{"compound": "WSSe", "space_group": "P-3m1", "system": "isolated sheet, 1L", "method": "optB88-vdW", "remark": "doubtful", "electron affinity χ [eV]": 3.41}
{"compound": "(11-20) Zn2MgTe3 surface", "space_group": "P3m1", "system": "6.5 Å thick film", "method": "PBEsol", "electron affinity χ [eV]": 3.68}
{"compound": "Mg3ZnO4", "space_group": "P4/mmm", "system": "(110) surface, 8.5 Å film", "method": "PBE", "electron affinity χ [eV]": 2.55}
{"compound": "Ta2O5", "space_group": "Cmmm", "system": "(110) surface, 7.3 Å film", "method": "HSE06@PBE", "electron affinity χ [eV]": 3.12, "measured": "Ta2O5 (phase not stated): electron affinity 3.3 eV"}
{"compound": "(11-20) w-boron nitride surface", "space_group": "P6_3mc", "system": "5.1 Å thick film", "method": "HSE06@PBE", "electron affinity χ [eV]": 2.05, "measured": "BN (cubic, F-43m): electron affinity -0.3 eV"}
{"compound": "HfSiO4", "space_group": "F-43m", "system": "(110) surface, 8.8 Å film", "method": "PBE", "electron affinity χ [eV]": 5.20}
{"compound": "(11-20) SnPbSTe surface", "space_group": "R3m", "system": "8.6 Å thick film", "method": "PBEsol", "electron affinity χ [eV]": 3.73}
{"compound": "InAlSb2", "space_group": "P3m1", "system": "(11-20) surface, 4.5 Å film", "method": "LDA", "electron affinity χ [eV]": 3.92}
{"compound": "(11-20) AlSc3N4 surface", "space_group": "R-3m", "system": "4.7 Å thick film", "method": "r²SCAN", "electron affinity χ [eV]": 3.23}
{"compound": "carbon", "system": "Si_C in a sheet, +3.2% in-plane biaxial strain, 1 in 32 substituted", "method": "LDA", "electron affinity χ [eV]": 4.51}
{"compound": "(11-20) YLa3O6 surface", "space_group": "P3m1", "system": "7.7 Å thick film", "method": "PBE", "electron affinity χ [eV]": 1.16}
{"compound": "Al2SeS", "system": "isolated sheet", "method": "r²SCAN", "electron affinity χ [eV]": 3.91}
{"compound": "SnGeSe2", "space_group": "Pmc2_1", "system": "isolated sheet, 1L", "method": "rev-vdW-DF2", "remark": "doubtful", "electron affinity χ [eV]": 3.45}
{"compound": "Zr3SeS5", "system": "sheet", "method": "r²SCAN", "electron affinity χ [eV]": 5.26}
{"compound": "skippenite (Bi2Se2Te)", "space_group": "R-3m", "system": "sheet, 3 layers", "method": "LDA", "electron affinity χ [eV]": 5.13}
{"compound": "BaSrF2I2", "space_group": "P21/m", "system": "(010) surface, 9.1 Å film", "method": "PBEsol", "electron affinity χ [eV]": 1.76}
{"compound": "(100) SiGe5 surface", "space_group": "I-4m2", "system": "film thickness: 8.0 Å, termination: H", "method": "PBE", "electron affinity χ [eV]": 3.24}
{"compound": "ZrHf3Se8", "system": "isolated sheet", "method": "rev-vdW-DF2", "electron affinity χ [eV]": 5.26}
{"compound": "Mg2ZnO3", "space_group": "C2/m", "system": "(100) surface, 6.4 Å film", "method": "HSE06@PBE", "electron affinity χ [eV]": 2.57}
{"compound": "Mg3F2Br4", "space_group": "I4/mmm", "system": "(100) surface, 15.4 Å film", "method": "PBEsol", "electron affinity χ [eV]": 3.89}
{"compound": "(010) PZT 50/50 surface", "space_group": "Amm2", "system": "16.1 Å thick film", "method": "LDA", "electron affinity χ [eV]": 3.12}
{"compound": "(100) CuBiSeO surface", "space_group": "P4/nmm", "system": "7.8 Å thick film", "method": "r²SCAN", "electron affinity χ [eV]": 3.61}
{"compound": "(100) CsCNS surface", "space_group": "Pnma", "system": "4.0 Å thick film", "method": "PBE0@PBE", "electron affinity χ [eV]": 1.06}
{"compound": "(010) Al2InSb3 surface", "space_group": "Imm2", "system": "20.2 Å thick film", "method": "HSE06@PBE", "electron affinity χ [eV]": 3.83}
{"compound": "GaSe", "system": "sheet", "method": "PBE0@PBE", "electron affinity χ [eV]": 3.01}
{"compound": "(001) rock-salt lead(II) telluride surface", "space_group": "Fm-3m", "system": "16.1 Å thick film", "method": "PBEsol", "electron affinity χ [eV]": 3.82, "measured": "PbTe (Fm-3m): electron affinity 4.6 eV (photoemission)"}
{"compound": "Mo4Se5S3", "space_group": "Cm", "system": "isolated sheet, 1L", "method": "HSE06@PBE", "remark": "doubtful", "electron affinity χ [eV]": 3.49}
{"compound": "(111) vacancy-ordered double perovskite rubidium hexachlorotitanate surface", "system": "22.8 Å thick film", "method": "LDA", "electron affinity χ [eV]": 4.75}
{"compound": "SnO2", "space_group": "P63mc", "system": "sheet, 3 layers", "method": "HSE06@PBE", "remark": "doubtful", "electron affinity χ [eV]": 5.87, "measured": "SnO2 (P42/mnm): electron affinity 4.3 eV"}
{"compound": "(11-20) AlNaSSe surface", "space_group": "R3m", "system": "12.6 Å thick film", "method": "PBE", "electron affinity χ [eV]": 2.85}
{"compound": "orthorhombic germanium monoselenide", "system": "isolated sheet, 2-layer stack", "method": "optB88-vdW", "electron affinity χ [eV]": 3.73, "measured": "GeSe (Pnma): electron affinity 4.27 eV (ionisation energy less the band gap)"}
{"compound": "In3Ga3S2Se4", "system": "sheet", "method": "PBE+D3", "remark": "doubtful", "electron affinity χ [eV]": 4.24}